SmMn6Sn6 (P6/mmm): theory against experiment

Lattice constant a. Experiment gives 5.549 Å (powder XRD refinement). Calculations give 5.472 Å with DFT (PBE).

Lattice constant c. Experiment gives 9.044 Å (powder XRD refinement). Calculations give 9.01 Å with DFT (PBE).